First-principles data

Task: estimate the r2SCAN+D3(BJ) result for orthorhombic Ga₃PSb₂ [Imm2] (remark: doubtful: it includes the strain energy of another functional's geometry).
Answer: formation enthalpy -0.27 eV per atom

Q: What does CAM-B3LYP+SOC give for Ga3AlP2Sb2 [R3m]?
A: The theoretical bandgap energy is 2.46 eV.

Q: What does r2SCAN+D4 give for In4BiSb3 [I4mm] (at 0.5 GPa)?
A: The theoretical bandgap energy is 0.00 eV.

Task: estimate the r²SCAN result for Mg5ZnO6 [Amm2].
Answer: formation enthalpy -2.75 eV per atom

Task: estimate the AM05 result for orthorhombic intermetallic MgMnPt₂ [Pmmm].
Answer: magnetization M 0.00 μB/atom

Q: What does AM05 give for tetragonal YPd₆Si (yttrium palladium silicide) [P4/mmm]?
A: The near-Fermi-level density of states (DOS, window half-width ≈ 0.2 eV) is 0.408 states/eV per atom.

Q: What does r2SCAN+rVV10 give for RuO2 [Pnnm] (on the lattice of RuN2)?
A: The near-Fermi-level density of states (DOS, window half-width ≈ 0.4 eV) is 0.608 states/eV per atom.

Q: What does PET-MAD-S 1.6+D3(BJ) (machine-learned potential) give for rhombohedral InRhF₆ (indium rhodium fluoride) [R3̄]?
A: The bulk elastic modulus is 51 GPa.

Q: What does vdW-DF give for trigonal intermetallic HfV₂Rh₉ [P3̄m1] ((0001) biaxial strain, ε = +0.8%)?
A: The near-Fermi-level density of states (DOS, window half-width ≈ 0.4 eV) is 0.771 states/eV per atom.

Task: estimate the r²SCAN result for NbO-type WN ((001) biaxial strain, ε_∥ = +2%, ε_⊥ = 0).
Answer: c-axis resistivity–mean free path product 12.24 10⁻¹⁶ Ω m², strain energy per atom 26.06 meV/atom and mean biaxial stress (tension positive) 17.21 GPa

Q: What does PBEsol give for orthorhombic Ir₂In₂B (iridium indium boride) [Immm] (remark: without LO-TO splitting)?
A: The top zone-centre optical mode is 626 1/cm.

Q: What does MACE-MPA-0 (machine-learned potential) give for cubic intermetallic Nb₆InBi [Pm3̄]?
A: The lowest zone-center optical phonon frequency (negative if imaginary) is 78.55 1/cm.

Task: estimate the PBEsol result for cubic intermetallic TiMoNiAl [F4̄3m].
Answer: lowest zone-center optical phonon frequency (negative if imaginary) 182.7 1/cm

Q: What does PBEsol+SOC give for chalcopyrite ZnSnAs₂ (remark: doubtful: it includes the strain energy of another functional's geometry)?
A: The formation enthalpy is -0.15 eV per atom.
Measurements on it find a formation enthalpy of -58.6 kJ/mol.

Q: What does PBEsol give for chalcopyrite ZnSiN₂?
A: The lowest zone-center optical phonon frequency (negative if imaginary) is 178.8 1/cm.

Q: What does LDA give for Kr [Pm-3n] (at 1.5 GPa) (remark: without LO-TO splitting)?
A: The top zone-centre optical mode is 139 1/cm.

Q: What does revTPSS give for TaMoS3Se [P3m1]?
A: The near-Fermi-level density of states (DOS, window half-width ≈ 0.2 eV) is 0.422 states/eV per atom.

Q: What does PBEsol give for monoclinic InGa₃N₃As [Cm]?
A: The formation enthalpy is -0.08 eV per atom.

Q: What does PBEsol give for monoclinic Cs₂AuInH₆ (cesium gold indium hydride) [Cm] (remark: doubtful)?
A: The m_e* is 0.71 m_0.

Task: estimate the PBEsol result for tetragonal intermetallic VIr₂Rh [P4/mmm] ((110) biaxial strain, ε_∥ = +2%, ε_⊥ = 0).
Answer: near-Fermi-level density of states (DOS, window half-width ≈ 0.2 eV) 0.575 states/eV per atom, average band velocity magnitude at E_F 4.643 10⁵ m/s, strain energy per atom 26.09 meV/atom and mean biaxial stress (tension positive) 14.62 GPa

Q: What does r²SCAN give for orthorhombic Mg₂NiO₃ (magnesium nickel oxide) [Immm]?
A: The volume per atom is 9.2 Å³ per atom.

Q: What does r²SCAN give for rhombohedral intermetallic Sc₂ZnAl₃ [R3̄m] ((0001) biaxial strain, ε_∥ = +1.5%, ε_⊥ = 0)?
A: The ⟨d_NN⟩ is 2.796 Å, the minimum first-shell distance around Sc is 3.097 Å and the longest Sc bond length in the first coordination shell is 3.309 Å.

Task: estimate the r²SCAN result for rhombohedral RbZn₂BO₃Cl₂ [R32] (pressurized to 1.5 GPa).
Answer: lattice parameter a 4.958 Å, cell length c 26.16 Å, density 3.095 g/cc, ⟨d_NN⟩ 1.893 Å, minimum first-shell distance around O 1.371 Å and longest O bond length in the first coordination shell 1.371 Å
When RbZn2BO3Cl2 (R32) at ambient pressure is measured, a = 4.961, c = 27.221 Å (single crystal, 293 K, single-crystal X-ray diffraction).

Task: estimate the r²SCAN result for orthorhombic TiNb₂C₂ (titanium niobium carbide) [Immm].
Answer: volume per atom 12.9 Å³ per atom

Q: What does PBEsol give for orthorhombic Mg₂CdZnTe₄ (magnesium cadmium zinc telluride) [Amm2]?
A: The formation enthalpy is -0.59 eV per atom.

Task: estimate the AM05 result for tetragonal intermetallic PdAuNi₂Sn₈ [I4/mmm].
Answer: formation enthalpy -0.25 eV per atom

Q: What does HISS+SOC give for tetragonal Ga₄AlP₄As [I4̄m2]?
A: The volume per atom is 20.5 Å³ per atom.

Task: estimate the PBEsol result for tetragonal Sr₂MnO₂Cl₂ [I4/mmm].
Answer: magnetization M 0.60 μB/atom

Q: What does HISS give for tetragonal intermetallic LaPt₂Mg₂ [P4/mmm]?
A: The near-Fermi-level density of states (DOS, window half-width ≈ 0.2 eV) is 0.406 states/eV per atom.

Task: estimate the r²SCAN result for orthorhombic Ba₂Y₂Ag₂S₄TeSe [Amm2].
Answer: ⟨ε_∞⟩ 6.034 and directionally averaged long-wavelength refractive index 2.456

Task: estimate the r²SCAN result for tetragonal SrC₂.
Answer: volume per atom 19.1 Å³ per atom
Experimentally, it has a volume of 19.09 Å³/atom (diffraction).

Task: estimate the MACE-MPA-0 (machine-learned potential) result for orthorhombic AsPO₄ [Cmcm] (remark: doubtful: it relaxed to a cell whose proportions differ from the given one's by over 8%).
Answer: volume per atom 16.5 Å³ per atom
In the lab, AsPO4 (Pnma) shows a volume of 12.71 Å³/atom (diffraction).